Computed values

Task: estimate the r2SCAN+rVV10 result for Br₈PaPbTl₂ [P2/m].
Answer: mean atomic volume 38.2 Å³/atom

Task: estimate the r2SCAN+rVV10 result for ordered KIn₀.₅Ga₀.₅Br₂ [P2/m].
Answer: mean atomic volume 34.1 Å³/atom

Q: What does r2SCAN meta-GGA give for Ge₂La₂Mg [P4/mbm]?
A: The mean atomic volume is 26.1 Å³/atom.

Q: What does r2SCAN meta-GGA give for Sc2ZrRh3Ge3 [Amm2]?
A: The mean atomic volume is 16.5 Å³/atom.

Task: estimate the r2SCAN meta-GGA result for Al₂FeNi [Fm3̄m].
Answer: mean atomic volume 11.8 Å³/atom

Q: What does r2SCAN meta-GGA give for K₂O₄PuSr [P2/m]?
A: The mean atomic volume is 17.4 Å³/atom.

Q: What does r2SCAN+U give for LiNbO3-type FeScO3 [R3c]?
A: The mean atomic volume is 10.9 Å³/atom.

Task: estimate the r2SCAN meta-GGA result for Ge₂SnY₅ [I4/mcm].
Answer: mean atomic volume 26.5 Å³/atom

Task: estimate the r2SCAN+U result for I₆Na₂PuRb [R3].
Answer: mean atomic volume 44.0 Å³/atom

Q: What does r2SCAN+rVV10 give for C₃₈H₁₈O₁₂S₂ [P1̄]?
A: The mean atomic volume is 9.6 Å³/atom.

Q: What does r2SCAN meta-GGA give for Co₂InLa [Pmma]?
A: The mean atomic volume is 20.2 Å³/atom.

Experiment gives SrC2O4·H2O (P-1) a volume of 12.10 Å³/atom (300 K, diffraction).
Q: What does r2SCAN meta-GGA give for SrC₂O₄·H₂O [P1̄]?
A: The mean atomic volume is 12.3 Å³/atom.

Task: estimate the r2SCAN meta-GGA result for LaMgAgAu [F-43m].
Answer: mean atomic volume 23.2 Å³/atom

Task: estimate the r2SCAN+rVV10 result for Ag₂Br₂CsI [P2₁/m].
Answer: mean atomic volume 33.5 Å³/atom

Q: What does r2SCAN+rVV10 give for Ce₃Rb₄ScTe₈ [R3̄m]?
A: The mean atomic volume is 38.3 Å³/atom.

Q: What does r2SCAN meta-GGA give for Cu15Zn4Si [P4/mmm]?
A: The mean atomic volume is 11.8 Å³/atom.

Q: What does r2SCAN meta-GGA give for MgTiCoPt [F-43m]?
A: The mean atomic volume is 14.6 Å³/atom.

Q: What does r2SCAN meta-GGA give for CuIn₂Pd₈ [C2/m]?
A: The mean atomic volume is 15.5 Å³/atom.

Task: estimate the r2SCAN meta-GGA result for IrNa₃O₄ [Cmmm].
Answer: mean atomic volume 11.6 Å³/atom

Q: What does r2SCAN+rVV10 give for BrClCsCu₂I [P2₁/m]?
A: The mean atomic volume is 28.7 Å³/atom.

Q: What does r2SCAN meta-GGA give for Co₄PdSc [F4̄3m]?
A: The mean atomic volume is 13.0 Å³/atom.

Task: estimate the r2SCAN+rVV10 result for BiPu₂Rb₃Se₆ [C2/m].
Answer: mean atomic volume 31.8 Å³/atom

Q: What does r2SCAN+rVV10 give for BeI₄Li₂ [I4̄2m]?
A: The mean atomic volume is 32.9 Å³/atom.

Q: What does r2SCAN meta-GGA give for CoTiZr [P4/nmm]?
A: The mean atomic volume is 16.8 Å³/atom.